As measured, RuAl (Pm-3m) has a band gap of 0 eV (metallic, no gap). Calculations on RuAl (ruthenium monoaluminide) [Amm2] with hybrid DFT (HSE06) yield a calculated band gap E_g of 0.00 eV.

With DFT (r2SCAN), we obtain for Sr₃PdAs₄ [Immm] (under biaxial strain of -1.2% in the (001) plane) a calculated band gap E_g of 0.00 eV.

Calculations on AlScIn₂N₄ [C2/m] with DD-r2SCANH yield a calculated band gap E_g of 2.91 eV.

When NaInS2 (R-3m) is measured, the band gap is 2.3 eV. With vdW-DF2, we obtain for NaInS₂ [R3̄m] a calculated band gap E_g of 1.33 eV.

With HISS, we obtain for GeBi₂SeTe₃ [R3m] (under biaxial strain of +2.4% in the (112̄0) plane) a calculated band gap E_g of 0.32 eV.

With optB88-vdW, we obtain for In₂GaN₃ [P3̄m1] (under biaxial strain of +2% in the (0001) plane) (remark: doubtful: the gap is so narrow that the bands may be crossed or inverted) a calculated band gap E_g of 0.12 eV.

Calculations on LiAgAl₂S₄ [I4̄2m] with HISS yield a calculated band gap E_g of 4.04 eV.

With hybrid DFT (HSE06), we obtain for beta-Y₂NCl₃ [C2/m] a calculated band gap E_g of 3.18 eV.

Calculations on V₆CO₂ [P3̄1m] (with the lattice vectors of Ti₆CO₂) with hybrid DFT (HSE06) yield a calculated band gap E_g of 0.00 eV.

Calculations on CaCuPtSi₂ [I4̄m2] (under biaxial strain of +2.4% in the (001) plane) with hybrid DFT (HSE06) yield a calculated band gap E_g of 0.00 eV.

With HISS, we obtain for In₂Al₂As₃Sb [R3m] ([11̄00] axis strained uniaxially by +3%) a calculated band gap E_g of 0.51 eV.

Measurements on ZnSnO3 (R3c) find a band gap of 3.4 eV. Calculations on LiNbO3-type zinc tin trioxide with WC yield a calculated band gap E_g of 1.33 eV.

Calculations on Cd₄HgZnSe₆ [P3m1] with RS-DDH yield a calculated band gap E_g of 1.07 eV.

Calculations on Cd₃Ga₃As₃SeS₂ [Cm] with PBE0 yield a calculated band gap E_g of 1.93 eV.

Calculations on Y₂PdAg [Amm2] with hybrid DFT (HSE06) yield a calculated band gap E_g of 0.00 eV.

Calculations on Ag₃TiF₇ [R3m] ([112̄0] axis strained uniaxially by -2%) with hybrid DFT (HSE06) yield a calculated band gap E_g of 3.37 eV.

With hybrid DFT (HSE06), we obtain for Lu₂Rh₂Sb [Immm] (with the lattice vectors of La₂Rh₂Sb) a calculated band gap E_g of 0.00 eV.

Experimentally, SnS2 (P63mc) has a band gap of 2.22 eV (4-layer polytype, optical absorption). With revPBE0, we obtain for 4H-tin(IV) sulfide a calculated band gap E_g of 2.92 eV.

As measured, unstrained BeO (wurtzite, P63mc) has a band gap of 10.59 eV. Calculations on wurtzite beryllia [P6₃mc] (+6.75% shear, axes [11̄00] and [112̄0]) with hybrid DFT (HSE06) yield a calculated band gap E_g of 9.37 eV.

With HISS, we obtain for Nb₅Fe [P4/mmm] (under biaxial strain of -0.8% in the (001) plane) a calculated band gap E_g of 0.00 eV.

As measured, unstrained FeSi2 (Cmce) has a band gap of 0.87 eV (direct, optical absorption). With GW (G₀W₀@PBE), we obtain for CaF2-type iron disilicide (under biaxial strain of -1% in the (111) plane) a calculated band gap E_g of 0.00 eV.

With hybrid DFT (HSE06), we obtain for TlNbOBr₄ [C2] (at 2 GPa) a calculated band gap E_g of 1.55 eV.

With optB88-vdW, we obtain for Cd2OTe [I-42d] a calculated band gap E_g of 0.00 eV.

Calculations on NaLiCdTiO4 [I-4] with DFT-PBEsol yield a calculated band gap E_g of 2.83 eV.